Computed values

Within r2SCAN meta-GGA, the (010) face of LaCoC2 (space group Cc) (8.1 Å film) (remark: doubtful: the gap is so narrow that the bands may be crossed or inverted) is found to have a theoretical minimum direct energy gap of 0.284 eV.

Within HSE06 hybrid DFT, the (001) face of CuIrS2 (space group C2/m) (12.2 Å film) is found to have a theoretical minimum direct energy gap of 1.618 eV.

Within HISS, the (001) face of cadmium diarsenide (space group P41212) (5.1 Å film) is found to have a theoretical minimum direct energy gap of 2.313 eV.

Within HISS+SOC, a film with its surfaces parallel to the (10-10) planes of NaSrBi (about 7 Å thick (on the ordered crystal's own axes), with Ba for the outermost Sr) is found to have a theoretical minimum direct energy gap of 0.452 eV.

NbMnCoGa (space group F-43m) was studied in HSE06 hybrid DFT (remark: doubtful), where its theoretical minimum direct energy gap equals 1.467 eV.

The (010) face of K2PbSeTe (space group P21/m) (9.0 Å film) was studied in HSE06 hybrid DFT, where its theoretical minimum direct energy gap equals 2.414 eV.

Within r2SCAN meta-GGA, the (11-20) surface of ScInSe2 (space group R-3m) (9.6 Å film) is found to have a theoretical minimum direct energy gap of 0.734 eV.

The (010) face of Cd3S2Te (space group Fdd2) (12.8 Å film) was studied in HISS+SOC, where its theoretical minimum direct energy gap equals 2.405 eV.

CdGe2O5 (space group P-1) was studied in HSEsol, where its theoretical minimum direct energy gap equals 3.654 eV.

The (11-20) face of HfZr2SiC4 (space group P3m1) (8.6 Å film) was studied in r2SCAN meta-GGA, where its theoretical minimum direct energy gap equals 0.915 eV.

Within HISS, the (101) surface of La3Ta2N6 (space group I4/mmm) (7.9 Å film) is found to have a theoretical minimum direct energy gap of 0.308 eV.

Within HSE06 hybrid DFT, In2GaP2Sb (space group I-4m2) is found to have a theoretical minimum direct energy gap of 0.770 eV.

Within HSE06 hybrid DFT, MgPb3S2Se2 (space group R-3m) is found to have a theoretical minimum direct energy gap of 1.081 eV.

NaBaAgSnSe4 (space group I-4) was studied in HSE06 hybrid DFT, where its theoretical minimum direct energy gap equals 2.150 eV and its harmonic average of the effective mass of holes over crystal directions equals 0.787 m₀.

Within HSE06+D3(BJ), an ultrathin sheet of tin monoarsenide (space group R3m) (1 layer) is found to have a theoretical minimum direct energy gap of 1.958 eV.

The (101) face of hafnium dioxide (space group P42/nmc) (5.8 Å film) was studied in GW (G0W0 from r²SCAN), where its theoretical minimum direct energy gap equals 7.063 eV. When bulk HfO2 (phase not stated) is measured, the smallest direct gap is 5.9 eV.

Within HSE06 hybrid DFT, the (100) face of zinc tantalate (space group Imm2) (11.3 Å film) is found to have a theoretical minimum direct energy gap of 5.227 eV. As measured, bulk ZnTa2O6 (Pbcn) has a band gap of 4.36 eV.

The (010) face of InBNP (space group Cm) (4.5 Å film) was studied in r2SCAN meta-GGA, where its theoretical minimum direct energy gap equals 0.577 eV.

Within HISS+SOC, double perovskite Ba2CdTeO6 is found to have a theoretical minimum direct energy gap of 4.009 eV. When Ba2CdTeO6 (I4/m) is measured, the band gap is 3.3 eV (powder, diffuse reflectance).

The (010) face of SrN6 (space group Fddd) (14.4 Å film) was studied in MGGAC, where its theoretical minimum direct energy gap equals 4.396 eV.

Within HISS+SOC, the (001) face of orthorhombic caesium permanganate (space group Pnma) (7.9 Å film) is found to have a theoretical minimum direct energy gap of 4.322 eV.

Within HSE06 hybrid DFT, the (100) face of Ag2AlBSe4 (space group I-4) (5.8 Å film) is found to have a theoretical minimum direct energy gap of 2.583 eV.

NaAlSe2 (space group I4/mcm) was studied in HISS, where its theoretical minimum direct energy gap equals 4.030 eV.

Within HSE06 hybrid DFT, the (101) face of AuAlS2 (space group P42/m) (8.3 Å film) is found to have a theoretical minimum direct energy gap of 3.672 eV.

Within DFT (PBEsol), the (11-20) face of AuCoS2 (space group P63/mmc) (6.6 Å film) (remark: doubtful: the gap is so narrow that the bands may be crossed or inverted) is found to have a theoretical minimum direct energy gap of 0.109 eV.

Within HISS, the (11-20) face of ZnInPS (space group R3m) (8.0 Å film) is found to have a theoretical minimum direct energy gap of 2.954 eV.

An ultrathin sheet of Sn3Ge2S5Se5 (space group Cm) (2 layers) was studied in HISS, where its theoretical minimum direct energy gap equals 1.157 eV.

The (010) face of ordered Rb0.5K0.5C (space group Pnma) (11.4 Å film) was studied in HISS, where its theoretical minimum direct energy gap equals 4.087 eV.

Within DFT (PBEsol), the (110) face of Ba4P2O (space group Cmce) (6.5 Å film) is found to have a theoretical minimum direct energy gap of 0.859 eV.

Within HSE06 hybrid DFT, the (100) surface of BaMg2As2 (space group I4/mmm) (8.6 Å film) is found to have a theoretical minimum direct energy gap of 1.030 eV.

Within HSE03, the (100) face of LaBiO2Te (space group I4mm) (6.1 Å film) is found to have a theoretical minimum direct energy gap of 0.565 eV.

A film with its surfaces parallel to the (100) planes of YAl3O6 (about 10 Å thick (on the ordered crystal's own axes), with In for the outermost Al) was studied in DFT-LDA (remark: doubtful: the cells may differ in a second way, such as a distortion that only some of them made, so their differences needn't come from the stated change), where its theoretical minimum direct energy gap equals 1.596 eV.